With DFT (r2SCAN), we obtain for orthorhombic Tm2TiO5 (Pnma) a theoretical density of 7.55 g/cm³ and an energy above the convex hull of competing phases of -11 meV/atom.

Calculations on tetragonal Ag2AuSbS4 (I-42m) with hybrid DFT (HSE06) yield a theoretical bandgap energy of 0.8 eV.

Calculations on hcp Ti (20-21) with DFT (r2SCAN) yield a surface energy σ of 2.2 J/m^2. Measurements on Ti (P63/mmc) find a mean surface energy of 1.7 J/m².

Calculations on tetragonal Mn3Pt (P-4m2) with DFT (r2SCAN) yield a theoretical bandgap energy of 0.0 eV. In the lab, Mn3Pt (cubic L1_2, Pm-3m) shows a band gap of 0 eV (metallic, no gap).

Calculations on orthorhombic Mg2SnO4 (Imma) with r²SCAN+rVV10 yield a G of 69 GPa and a Young's modulus E of 179 GPa.

Calculations on orthorhombic Ca2PN3 (Cmce) with hybrid DFT (HSE06) yield a net magnetization of 0.0 μB/atom.

With r²SCAN+rVV10, we obtain for rhombohedral WSe7F48 (10-11) (R-3) a surface energy σ of 0.1 J/m^2.

Calculations on the (0001) surface of BaHf4Se8 (R-3m) with r²SCAN+rVV10 yield a surface energy σ of 0.4 J/m^2.

With r²SCAN+rVV10, we obtain for CdAlBiTe (R3m) a formation energy of -0.2 eV per atom.

With DFT (r2SCAN), we obtain for tetragonal RePt8 (301) (I4/mmm) a work function of 5.6 eV.

With DFT (r2SCAN), we obtain for cubic Mn3Co4Ga (Im-3m) a bulk modulus of 201 GPa.

With DFT (r2SCAN), we obtain for monoclinic La3TaReO10 (Cm) a mean atomic volume of 14 A^3/atom.